When PbSiCSn [Cm] is calculated with r2SCAN meta-GGA, the density is 6.802 g/cm³, the mean distance to the nearest neighbour is 2.263 Å, the lattice constant a is 17.27 Å, the lattice constant b is 3.371 Å, the lattice constant c is 9.526 Å and the β of the conventional cell is 104.8 °. When HfScGaAl [Imma] is calculated with DFT (PBE), the density is 7.044 g/cm³, the mean distance to the nearest neighbour is 2.955 Å, the lattice constant a is 6.129 Å, the lattice constant b is 8.039 Å, the lattice constant c is 6.127 Å and the mean distance from Sc to its 12 nearest neighbours is 2.991 Å. We ran DFT (PBEsol) on Co2Pd3PtNi2 [Amm2] and found that its density is 12.25 g/cm³, its mean distance to the nearest neighbour is 2.590 Å, its lattice constant a is 2.653 Å, its lattice constant b is 14.42 Å, its lattice constant c is 5.310 Å and its mean distance from Pt to its 12 nearest neighbours is 2.613 Å. We ran DFT (PBE) on yttrium orthoaluminate [R32] and found that its density is 4.677 g/cm³, its mean distance to the nearest neighbour is 2.025 Å, its lattice constant a is 5.377 Å, its lattice constant c is 13.94 Å and its mean distance from Y to its 6 nearest neighbours is 2.278 Å. As measured, YAlO3 (perovskite, Pnma) has a density of 5.35 g/cm³ (from unit-cell volume). We ran DFT (PBEsol) on Ga4Sb3P [P-43m] and found that its density is 5.343 g/cm³, its mean distance to the nearest neighbour is 2.502 Å, its lattice constant a is 5.942 Å, its mean distance from P to its 4 nearest neighbours is 2.427 Å and its mean distance from Sb to its 4 nearest neighbours is 2.625 Å. When IrNi3Ge2Si2 [Pm] is calculated with DFT (PBE), the density is 8.681 g/cm³, the mean distance to the nearest neighbour is 2.355 Å, the lattice constant a is 5.345 Å, the lattice constant b is 3.439 Å, the lattice constant c is 11.86 Å and the β of the conventional cell is 90.09 °. When ordered Hf0.5Zr0.5S2 [Imma] is calculated with DFT (PBE), the density is 4.661 g/cm³, the mean distance to the nearest neighbour is 2.557 Å, the lattice constant a is 7.339 Å, the lattice constant b is 7.410 Å, the lattice constant c is 10.43 Å and the mean distance from Zr to its 6 nearest neighbours is 2.577 Å. We ran r2SCAN meta-GGA on LiAgPdH2 [Cmcm] and found that its density is 6.890 g/cm³, its mean distance to the nearest neighbour is 1.823 Å, its lattice constant a is 4.498 Å, its lattice constant b is 10.65 Å, its lattice constant c is 4.492 Å and its mean distance from Ag to its nearest neighbour is 1.953 Å. When YAgTi2O6 [Pmn21] is calculated with DFT (PBEsol), the density is 5.829 g/cm³, the mean distance to the nearest neighbour is 1.981 Å, the lattice constant a is 7.589 Å, the lattice constant b is 5.531 Å, the lattice constant c is 5.273 Å and the mean distance from Ag to its 3 nearest neighbours is 2.335 Å. We ran PBE+D3(BJ) on ordered Hf0.5Ti0.5NBr0.25Cl0.75 [Pm] and found that its density is 5.204 g/cm³, its mean distance to the nearest neighbour is 2.202 Å, its lattice constant a is 8.042 Å, its lattice constant b is 3.401 Å, its lattice constant c is 9.004 Å and its β of the conventional cell is 115.8 °. When CsYZnTe3 [Cmcm] is calculated with DFT (PBE), the density is 4.927 g/cm³, the mean distance to the nearest neighbour is 2.961 Å, the lattice constant a is 4.440 Å, the lattice constant b is 17.32 Å, the lattice constant c is 11.74 Å and the mean distance from Y to its 6 nearest neighbours is 3.103 Å. Measurements on CsYZnTe3 (Cmcm) find a density of 5.229 g/cm³ (orthorhombic, 153 K, calculated from X-ray cell) and a = 4.386, b = 16.712, c = 11.61 Å (153 K, diffraction, on the paper's own axes). We ran DFT (PBEsol) on Sn3SiGeC3 [P3m1] and found that its density is 6.124 g/cm³, its mean distance to the nearest neighbour is 2.034 Å, its lattice constant a is 3.240 Å, its lattice constant c is 14.70 Å, its mean distance from Ge to its 4 nearest neighbours is 2.090 Å and its mean distance from C to its 4 nearest neighbours is 1.972 Å. When Ir2RuFe6Ni3 [Cmmm] is calculated with DFT (PBEsol), the density is 11.75 g/cm³, the mean distance to the nearest neighbour is 2.443 Å, the lattice constant a is 4.230 Å, the lattice constant b is 12.69 Å, the lattice constant c is 5.248 Å and the mean distance from Ru to its 10 nearest neighbours is 2.561 Å. We ran DFT (PBE) on GaScSb2SeTe5 [Pm] and found that its density is 5.205 g/cm³, its mean distance to the nearest neighbour is 2.741 Å, its lattice constant a is 7.417 Å, its lattice constant b is 4.189 Å, its lattice constant c is 11.25 Å and its β of the conventional cell is 101.2 °. When Nb3CN2 [P6322] is calculated with DFT (PBEsol), the density is 8.342 g/cm³, the mean distance to the nearest neighbour is 2.200 Å, the lattice constant a is 5.188 Å, the lattice constant c is 5.444 Å, the mean distance from N to its 6 nearest neighbours is 2.201 Å and the mean distance from C to its 6 nearest neighbours is 2.199 Å. When BaBiO2Cl [Cmcm] is calculated with DFT (PBEsol), the density is 6.438 g/cm³, the mean distance to the nearest neighbour is 2.497 Å, the lattice constant a is 5.854 Å, the lattice constant b is 12.82 Å, the lattice constant c is 5.688 Å and the mean distance from Bi to its 4 nearest neighbours is 2.196 Å. Experiment gives BaBiO2Cl (Cmcm) a = 5.88, b = 12.945, c = 5.677 Å (single crystal, single-crystal X-ray diffraction, on the paper's own axes). When ZrMoSeTe3 [Pm] is calculated with rev-vdW-DF2, the density is 6.777 g/cm³, the mean distance to the nearest neighbour is 2.716 Å, the lattice constant a is 6.318 Å, the lattice constant b is 3.619 Å, the lattice constant c is 13.91 Å and the β of the conventional cell is 90.11 °. We ran PBE+D3(BJ) on ordered Sn0.25Ge0.75S1.75Se0.25 [P3m1] and found that its density is 4.333 g/cm³, its mean distance to the nearest neighbour is 2.475 Å, its lattice constant a is 3.502 Å, its lattice constant c is 23.10 Å, its mean distance from Sn to its 6 nearest neighbours is 2.538 Å and its mean distance from Ge to its 6 nearest neighbours is 2.459 Å. When ordered Si0.75Ge0.25O2 [P2] is calculated with r2SCAN meta-GGA, the density is 4.913 g/cm³, the mean distance to the nearest neighbour is 1.770 Å, the lattice constant a is 4.134 Å, the lattice constant b is 5.108 Å, the lattice constant c is 4.560 Å and the β of the conventional cell is 90.65 °. We ran rev-vdW-DF2 on ordered W0.5Mo0.5S0.5Te1.5 [Pm] and found that its density is 8.105 g/cm³, its mean distance to the nearest neighbour is 2.574 Å, its lattice constant a is 5.939 Å, its lattice constant b is 3.440 Å, its lattice constant c is 13.94 Å and its β of the conventional cell is 92.12 °. When In2Al2As3Sb [Pmm2] is calculated with DFT (PBEsol), the density is 4.884 g/cm³, the mean distance to the nearest neighbour is 2.542 Å, the lattice constant a is 4.243 Å, the lattice constant b is 8.458 Å, the lattice constant c is 5.970 Å and the mean distance from Al to its 4 nearest neighbours is 2.529 Å. We ran PBE+D3(BJ) on SbI3Cl2F6 [P-1] and found that its density is 3.733 g/cm³, its mean distance to the nearest neighbour is 2.098 Å, its lattice constant a is 6.312 Å, its lattice constant b is 6.333 Å, its lattice constant c is 7.700 Å and its mean distance from Cl to its nearest neighbour is 2.332 Å. When ordered Na2Si0.5Ge0.5S2O [Cm] is calculated with DFT (PBE), the density is 2.300 g/cm³, the mean distance to the nearest neighbour is 2.168 Å, the lattice constant a is 7.006 Å, the lattice constant b is 13.37 Å, the lattice constant c is 5.439 Å and the β of the conventional cell is 90.72 °. We ran DFT (PBE) on Co3FeNi2P4 [Pm] and found that its density is 6.730 g/cm³, its mean distance to the nearest neighbour is 2.180 Å, its lattice constant a is 5.864 Å, its lattice constant b is 3.124 Å, its lattice constant c is 6.383 Å and its β of the conventional cell is 90.01 °. We ran DFT (PBE) on TaNbGeSe [P1] and found that its density is 9.940 g/cm³, its mean distance to the nearest neighbour is 2.627 Å, its lattice constant a is 4.939 Å, its lattice constant b is 4.939 Å, its lattice constant c is 6.331 Å and its mean distance from Nb to its 6 nearest neighbours is 2.641 Å. We ran DFT (PBEsol) on vacancy-ordered double perovskite Rb2PdCl6 [Fm-3m] and found that its density is 3.404 g/cm³, its mean distance to the nearest neighbour is 2.579 Å, its lattice constant a is 9.852 Å and its mean distance from Rb to its 12 nearest neighbours is 3.486 Å. In the lab, it shows a = 9.87 Å (cubic). When ordered Ba0.5Sr0.5Sb3 [P4/mmm] is calculated with DFT (PBEsol), the density is 6.882 g/cm³, the mean distance to the nearest neighbour is 3.412 Å, the lattice constant a is 4.826 Å, the lattice constant c is 9.900 Å and the mean distance from Sb to its 12 nearest neighbours is 3.442 Å. When scandium oxide [Pbcn] is calculated with r2SCAN meta-GGA, the density is 4.019 g/cm³, the mean distance to the nearest neighbour is 2.073 Å, the lattice constant a is 7.758 Å, the lattice constant b is 5.346 Å, the lattice constant c is 5.496 Å and the mean distance from Sc to its 6 nearest neighbours is 2.140 Å. When Sc2O3 (Ia-3) is measured, the density is 3.86 g/cm³ (calculated theoretical (pore-free) density). We ran DFT (PBE) on ordered Sn0.25Ge0.25Si0.5O2 [P1] and found that its density is 3.187 g/cm³, its mean distance to the nearest neighbour is 1.690 Å, its lattice constant a is 5.136 Å, its lattice constant b is 5.143 Å, its lattice constant c is 7.407 Å and its mean distance from Sn to its 4 nearest neighbours is 1.968 Å. We ran DFT (PBEsol) on BaSrZrSnO6 [I4/mmm] and found that its density is 6.286 g/cm³, its mean distance to the nearest neighbour is 2.221 Å, its lattice constant a is 5.849 Å, its lattice constant c is 16.40 Å, its mean distance from Ba to its 12 nearest neighbours is 2.923 Å and its mean distance from Sr to its 12 nearest neighbours is 2.909 Å. We ran DFT (PBE) on ordered Si0.25Ge0.75C [P-43m] and found that its density is 5.192 g/cm³, its mean distance to the nearest neighbour is 1.941 Å, its lattice constant a is 4.548 Å, its mean distance from Si to its 4 nearest neighbours is 1.912 Å and its mean distance from Ge to its 4 nearest neighbours is 1.989 Å. When ordered Mg0.75Zn0.25GeO3 [C2] is calculated with DFT (PBEsol), the density is 4.700 g/cm³, the mean distance to the nearest neighbour is 1.807 Å, the lattice constant a is 9.633 Å, the lattice constant b is 8.952 Å, the lattice constant c is 5.177 Å and the β of the conventional cell is 100.7 °.